Simulation summary

## Ti2GeSi3 (Pmm2)
r2SCAN+SOC results
V/N: 14.5 Å³/atom

## ZnCdSeTe (Cc)
Stillinger-Weber (force field) results
V/N: 28.0 Å³/atom

## In4PtIrSr2 (Amm2)
PET-OMat-S (machine-learned potential) results
remark: without LO-TO splitting
highest optical phonon frequency at Γ: 144 cm⁻¹

## Na3HF2 (Immm), +0.8% uniaxial deformation along [001]
HSE06 hybrid DFT results
calculated direct band gap: 6.863 eV

## InGaZnO4 (IGZO) (R3m), (10-10)-plane biaxial strain: +1%, cell clamped out of plane
HSE06 hybrid DFT results
calculated bandgap: 2.83 eV
measured: unstrained InGaZnO4 (phase not stated): band gap 3.4 eV

## CuAu-ordered copper indium sulfide, -0.5% isotropic strain within the (001) plane
r2SCAN meta-GGA results
remark: without LO-TO splitting
highest optical phonon frequency at Γ: 308 cm⁻¹
measured: unstrained CuInS2 (I-42d): highest zone-centre phonon 328 cm⁻¹ (infrared spectroscopy)

## ZnCa4 (I4/mmm)
HSE06 hybrid DFT results
lowest optical phonon frequency at Γ (imaginary shown as negative): 69.97 cm⁻¹

## Mn2OSe (I-42d)
mTASK results
remark: not the ground state
largest single-site spin moment (m_max): 4.613 μB

## Ge3Si6C (Cm), -3% uniaxial deformation along [001]
HSE06 hybrid DFT results
calculated bandgap: 0.56 eV

## L12 Ni3Cr
HSE06 hybrid DFT results
remark: doubtful; without LO-TO splitting
highest optical phonon frequency at Γ: 298 cm⁻¹

## Rh3In4 (R-3m)
r2SCAN meta-GGA results
enthalpy of formation: -0.49 eV/atom

## Al2CaC2 (P-3m1), -1.2% isotropic strain within the (0001) plane
HSE06 hybrid DFT results
calculated bandgap: 1.60 eV

## SnPb4S4Se (R-3m), (0001)-plane biaxial strain: +2%, cell clamped out of plane
DFT (PBEsol) results
remark: without LO-TO splitting
highest optical phonon frequency at Γ: 217 cm⁻¹

## PtSeTe (C2/m), under +1.5% shear between [010] and [001]
rVV10 results
average DOS within approximately ±0.2 eV of the Fermi level: 0.393 states/eV per atom
strain-induced change in total energy: 0.763 meV per atom
shear component of the stress tensor: 0.674 GPa

## WZrSe3Te (P3m1)
SCAN results
remark: doubtful: a label or description may not fit the structure that was computed
calculated bandgap: 0.00 eV

## PtAl3 (Pm-3m)
AM05+SOC results
V/N: 14.8 Å³/atom

## W3TaGeSi7 (P4mm)
r2SCAN meta-GGA results
average DOS within approximately ±0.4 eV of the Fermi level: 0.172 states/eV per atom

## WSi (P213)
HSE06 hybrid DFT results
remark: doubtful: it includes the strain energy of another functional's geometry
enthalpy of formation: -0.18 eV/atom

## CuSn (P6/mmm)
BEEF-vdW results
V/N: 20.5 Å³/atom
measured: CuSn (P63/mmc): volume 19.33 Å³/atom (diffraction)

## Cu3InY2O6 (C2/m), at 12 gigapascals
PET-MAD-S 1.6+D3(BJ) (machine-learned potential) results
V/N: 13.5 Å³/atom

## Al3GaP2Sb2 (P-4m2), -1% uniaxial deformation along [001]
r2SCAN+D4+SOC results
calculated direct band gap: 0.927 eV

## CsHg2 (Imma)
HSEsol+SOC results
average DOS within approximately ±0.2 eV of the Fermi level: 0.571 states/eV per atom

## TiZrAl4O10 (Amm2)
r2SCAN meta-GGA results
remark: without LO-TO splitting
highest optical phonon frequency at Γ: 876 cm⁻¹

## Ga3ZnLa (I4mm)
vdW-DF3-opt1 results
V/N: 19.4 Å³/atom